r2SCAN+D3 gives CaMg2Bi2 intermetallic in P-3m1, #164 an average volume per atom of 29.4 Å³ per atom. Measurements on it find a volume of 29.57 Å³/atom (173 K, diffraction).
r2SCAN+D3 gives the chromium boride Cr3B4 in Immm, #71 a unit-cell edge length a of 2.916 Å, a unit-cell edge length b of 2.969 Å and a lattice parameter c of 12.835 Å. In experiments on it, a = 2.949, b = 2.992 Å (powder, X-ray diffraction, on the paper's own axes).
mTASK predicts that orthoferrite YFO (on the r2SCAN+U structure) has a calculated energy gap of 2.99 eV. Measurements on YFeO3 (Pnma) find a band gap of 2.58 eV (indirect, n-type).
vdW-DF2 gives trippkeite (copper(II) metaarsenite) a unit-cell edge length a of 9.015 Å and a lattice parameter c of 5.812 Å. Experimentally, CuAs2O4 (P42/mbc) has a = 8.57 Å (trippkeite, X-ray powder diffraction).